Calculations on Ca1 Ge3 O9 Sn1 (space group C2) with HSE06 hybrid DFT yield an energy of mixing from CaGe4O9 and CaSn4O9 in the C2 structure of -42.95 meV/atom.
With r2SCAN meta-GGA, we obtain for substitutional vanadium on the titanium site (site 1 of 3) in Ge2 Pt5 Si3 Ti5 (space group Imm2) (1 out of 10) a net spin moment of the cell of 1 μB and a largest spin moment on one atom of 1.234 μB.
With vdW-DF-cx, we obtain for Au2 Hf1 Hg1 Li2 (space group Cm) a density of states within about 0.4 eV of the Fermi level of 0.383 states/eV per atom.
Calculations on a (0001) slab of Co2 Sn3 (space group P63/mmc) (6.3 Å slab) with HISS (remark: doubtful: the k-mesh, or the interpolation on it, may be too coarse) yield a work function of 4.23 eV.
With HSE06 hybrid DFT, we obtain for a thin (10-10)-oriented layer of Al3 Co1 La3 Si2 (≈12-Å-thick layer with the outermost La substituted by Sc, indices in the ordered crystal's lattice basis) a work function of 3.85 eV.
With mTASK, we obtain for the In(Cd) defect (site 2 of 3) in Cd1 Mg1 S2 (space group P3m1) (1 out of 9) a calculated widest gap near the Fermi level of 3.153 eV and a calculated gap between filled and empty levels of 0.000 eV.
Calculations on a (110) slab of Ba1 Zn1 (space group Pm-3m) (11.3 Å slab) with PET-OMat-S (machine-learned potential) yield a surface energy of 0.32 J/m².
With HSE06 hybrid DFT, we obtain for a (110) slab of Ag1 Al3 (space group P4/nmm) (10.2 Å slab) (remark: doubtful: it includes the strain energy of another functional's geometry) a surface energy of 1.03 J/m².
With WC, we obtain for Ni substituting for Co in Cr2CoGaO6 (space group R3) (14.3% Ni) a net spin moment of the cell of 43 μB and a largest spin moment on one atom of 2.729 μB.
With PET-MAD-S 1.6 (machine-learned potential), we obtain for a (110) slab of Au1 Pd1 Zr4 (space group P4/mmm) (7.0 Å slab) a surface energy of 1.85 J/m².
Calculations on the P(As) defect in As4 Si3 (space group P-43m) (1 out of 16) with DFT-LDA (remark: doubtful: it includes the strain energy of another functional's geometry) yield a substitution energy of -0.17 eV.
With HSE06 hybrid DFT, we obtain for CaAl2O4 (space group P21/m) a lattice constant a of 5.553 Å, a lattice constant b of 3.767 Å and a lattice constant c of 7.056 Å. As measured, it has a = 5.556, b = 3.763, c = 7.056 Å (on the paper's own axes).
With r2SCAN meta-GGA, we obtain for Au3 Ba2 (space group R-3m) a density of states within about 0.2 eV of the Fermi level of 0.537 states/eV per atom.
With PBEsol+DMFT, we obtain for a free-standing 2D crystal of Rh1 Sb1 Se4 (space group C2/m) (1-layer) a largest lasting moment of a d shell in the paramagnet of 0.000 μB and a largest instantaneous moment of a d shell of 1.199 μB.
Calculations on a (010) slab of Ag2 Ge1 Hg1 S3 Se1 (space group Cm) (4.0 Å slab) with HSE06 hybrid DFT yield a surface energy of 0.33 J/m².
With DD-PBE0, we obtain for Se substituting for O (3-fold site) in cotunnite HfO2 (space group Pnma) (1 in 16) a calculated widest gap near the Fermi level of 4.323 eV and a calculated gap between filled and empty levels of 4.323 eV. When undoped HfO2 (amorphous) is measured, the band gap is 5.7 eV (electron energy loss spectroscopy).